Computed values

At the r²SCAN+D3(BJ)-ATM level, Sc₅SeP₄ (R3̄m, no. 166) shows a mean atomic volume of 18.9 A^3/atom.

At the PET-OMAD-S+D3(BJ) (machine-learned potential) level, In7N2PAs4 (Imm2) (at 3 GPa) shows a mean atomic volume of 22.1 A^3/atom.

At the DFT (PBEsol) level, lithium lutetium fluoride (I4₁/a, no. 88) (initially C2/c) shows a mean atomic volume of 11.5 A^3/atom.

According to DFT (PBEsol), RhPt₂NiAl₄ (Cmmm, no. 65) has a mean atomic volume of 13.4 A^3/atom.

At the DFT (PBEsol) level, CdGePAs (Cc, no. 9) shows a mean atomic volume of 23.5 A^3/atom.

At the PET-MAD-S 1.6 (machine-learned potential) level, Pd₉AgBi₂ (P4/mmm, no. 123) (pressurized to 6 GPa) shows a mean atomic volume of 16.0 A^3/atom.

According to r2SCAN meta-GGA, Cu₃CS₄ (I4̄2m, no. 121) has a mean atomic volume of 15.3 A^3/atom.

According to SevenNet-0 (machine-learned potential), Cu₈Ti₃ (C2/m, no. 12) has a mean atomic volume of 13.0 A^3/atom.

At the DFT (PBEsol) level, CaAuBi (P6₃/mmc, no. 194) shows a mean atomic volume of 26.4 A^3/atom. Measurements on CaAuBi (F-43m) find a volume of 26.80 Å³/atom (diffraction).

According to N12, ZrCuGe (P4/nmm) has a mean atomic volume of 15.9 A^3/atom.

According to MS2, LaRuZn₄ (F4̄3m, no. 216) has a mean atomic volume of 16.3 A^3/atom.

At the r2SCAN meta-GGA level, InBP₂ (P3m1, no. 156) shows a mean atomic volume of 18.1 A^3/atom.

At the DFT (PBEsol) level, Sc₅Ag₄In (P4/mmm, no. 123) shows a mean atomic volume of 19.9 A^3/atom.

At the rev-vdW-DF2 level, TaWMo₂Se₈ (P6̄m2, no. 187) shows a mean atomic volume of 20.9 A^3/atom.

According to HSE06 hybrid DFT, BaVF6 (R-3m) has a mean atomic volume of 14.3 A^3/atom.

According to DFT (PBEsol), Ti₇CoCu₈ (Pmm2, no. 25) has a mean atomic volume of 13.4 A^3/atom.

At the rev-vdW-DF2 level, TaW₃S₃Se₅ (P3m1, no. 156) shows a mean atomic volume of 19.9 A^3/atom.

At the HSE06 hybrid DFT level, chalcopyrite magnesium silicon phosphide (uniaxial strain ∥ [110]: -3%) shows a mean atomic volume of 20.5 A^3/atom. Measurements on unstrained MgSiP2 (I-42d) find a volume of 20.65 Å³/atom (diffraction).

At the OFR2 level, In₂Al₄As₅Bi (P3m1, no. 156) (-2.25% (0001) biaxial strain) shows a mean atomic volume of 25.0 A^3/atom.

At the r2SCAN meta-GGA level, InGa6P7 (I-4m2) shows a mean atomic volume of 21.0 A^3/atom.

According to DFT (PBEsol), Ca₄AgAu₂Bi (R3̄m, no. 166) has a mean atomic volume of 25.2 A^3/atom.

According to SevenNet-l3i5 (machine-learned potential), NaScAg₂Cl₆ (R3, no. 146) (pressurized to 3 GPa) has a mean atomic volume of 22.9 A^3/atom.

At the MACE-MPA-0 (machine-learned potential) level, HfNbCS (P3m1, no. 156) shows a mean atomic volume of 14.3 A^3/atom.

According to rVV10, UGeS (P4/nmm, no. 129) has a mean atomic volume of 20.9 A^3/atom. Experiment gives it a volume of 20.11 Å³/atom (diffraction).

At the MACE-MPA-0 (machine-learned potential) level, InB₃AsPSb₂ (I2₁2₁2₁, no. 24) shows a mean atomic volume of 19.1 A^3/atom.

According to r2SCAN meta-GGA, cuprous oxide (Imma, no. 74) (+0.5% (010) biaxial strain) has a mean atomic volume of 13.1 A^3/atom. Experimentally, unstrained Cu2O (Pn-3m) has a volume of 12.97 Å³/atom (diffraction).

At the r²SCAN-L level, Ti₃NbAl₂ (P4/mmm, no. 123) shows a mean atomic volume of 16.5 A^3/atom.

At the DFT (PBEsol) level, Ca₄MgTe₅ (R3̄m, no. 166) shows a mean atomic volume of 30.1 A^3/atom.

According to OFR2, InGeP (P6₃mc, no. 186) has a mean atomic volume of 21.4 A^3/atom.

According to rVV10, C₇H₉NO₆S (P1̄, no. 2) has a mean atomic volume of 9.4 A^3/atom. Experiment gives C7H9NO6S (P-1) a volume of 9.66 Å³/atom (293 K, diffraction).

At the DFT (PBEsol) level, LuGa₂Al₂ (I4/mmm, no. 139) shows a mean atomic volume of 18.2 A^3/atom.

At the DFT (PBEsol) level, Sr₂ZrPt₃Sb₄ (P4̄m2, no. 115) (+2.4% (001) biaxial strain) shows a mean atomic volume of 24.3 A^3/atom.